Al2 In1 N3 in R3, no. 146 by PBE => V/N 12.3 Å^3/atom
Cu1 Ge1 La3 Se7 in P63, no. 173 by HSE06 => theoretical widest gap in the density of states around E_F 2.118 eV, theoretical E_LUMO − E_HOMO 2.118 eV; vs experiment: band gap 2.0 eV (hexagonal, approximate value)
As1 Cd2 Cl1 in P3m1, no. 156, (11-20) facet, film thickness 4.5 Å by r²SCAN+D3(BJ) (remark: doubtful: it includes the strain energy of another functional's geometry) => E_surf 0.22 J m-2
Ce1 Hf1 O4 in P4/mmm, no. 123 by r2SCAN => V/N 12.0 Å^3/atom
wurtzite HgTe in P63mc by SevenNet-0 (machine-learned potential) => heat of formation -0.19 eV atom⁻¹; vs experiment: HgTe (F-43m): formation enthalpy -7.6 kcal/mol (298 K)
InGa2AlO6 in R3, neutral Ga vacancy (site 1 of 2), 40-atom cell by PBE => theoretical widest gap in the density of states around E_F 2.284 eV, theoretical E_LUMO − E_HOMO 0.000 eV
Nb1 Si6 W2 in C2/m, no. 12, neutral oxygen interstitial, 27-atom simulation cell by PBE => electronic DOS in a window of about ±0.4 eV centered on the Fermi energy 0.248 states/eV per atom
GaS, sheet by PBE0@PBE => theoretical widest gap in the density of states around E_F 3.992 eV, theoretical E_LUMO − E_HOMO 3.992 eV
In1 Se1 in Pnnm, no. 58, (001) facet, film thickness 8.3 Å by PBEsol => EA 4.24 eV; vs experiment: In1 Se1 (layered, R3m): electron affinity 4.45 eV (few layers)
CuPt-ordered InAs0.5Sb0.5 by PBEsol => lattice constant a 4.460 Å, c-axis lattice parameter 21.88 Å, mass per unit volume 5.633 g/cm^3, average nearest-neighbor distance ⟨d_NN⟩ 2.686 Å, shortest interatomic distance 2.636 Å
TiN in I4/mmm by PBEsol => electronic DOS in a window of about ±0.4 eV centered on the Fermi energy 0.404 states/eV per atom, direction-averaged ω_p 7.885 eV, free-carrier plasma energy in the ab plane 7.891 eV, unscreened plasma frequency along c 7.875 eV, directionally averaged resistivity–mean free path product 5.996 10⁻¹⁶ Ω m², ρλ figure of merit for basal-plane transport 5.982 10⁻¹⁶ Ω m²; vs experiment: TiN (Fm-3m): plasma energy 7 eV
2H-MoS2 in P63/mmc, no. 194, tungsten dopant on a molybdenum site, +0.75% (0001) epitaxial strain, dopant fraction 1/8 by r²SCAN+rVV10 => substitutional energy 0.21 eV
B2 MgY, lanthanum dopant on an yttrium site, 1 of 16 replaced by r2SCAN => substitutional energy 0.09 eV
Al2 Cu1 Ni1 in P4/mmm, no. 123, (110) facet, film thickness 4.1 Å by PBE => theoretical bandgap 0.00 eV
ordered Si2.5Ge0.5N4 in Pm, no. 6, carbon dopant on a nitrogen site (site 8 of 8), 12.5% C substitution by PBEsol => theoretical widest gap in the density of states around E_F 2.502 eV, theoretical E_LUMO − E_HOMO 0.000 eV
NiPt, (100) film, about 9 Å thick ({111} on the underlying cubic axes), with Ru for the outermost Pt by r2SCAN => electronic DOS in a window of about ±0.2 eV centered on the Fermi energy 1.091 states/eV per atom, spin polarization near E_F -52.29 %, maximum site-projected spin moment 1.701 μ_B
TiNb2Mo4 in Cm, neutral Ti vacancy, 28-atom cell by PBEsol => average outward movement of the atoms coordinating the defect site -0.012 Å, largest host-atom relaxation distance 0.073 Å
As2 Se3 in C2/m, no. 12, 2D slab, 2 ML by HSE06 => theoretical E_g (direct) 1.246 eV; vs experiment: bulk As2 Se3 (phase not stated): smallest direct gap 2.2 eV (single crystal, optical absorption and photoconduction)
Al1 Ga1 S3 in Cm, no. 8, (010) facet, film thickness 3.6 Å by PBEsol => ionization energy 5.58 eV
B1 Co1 Fe1 in Fmmm, no. 69 by PBEsol => V/N 8.5 Å^3/atom
Ga1 In2 P3 in P3m1, no. 156, (11-20) facet, film thickness 4.1 Å by PBE+D3 => EA 3.51 eV
In3 O6 Ti1 in R3, no. 146 by revPBE => theoretical bandgap 0.00 eV
MgTaNbO6 in P-421m, (001) surface, 9.2 Å film by HSE06 => theoretical bandgap 3.31 eV
Cd5 Pt5 Sr2 in Amm2, no. 38 by PBEsol => lattice constant a 9.176 Å, lattice parameter b 5.682 Å, c-axis lattice parameter 9.446 Å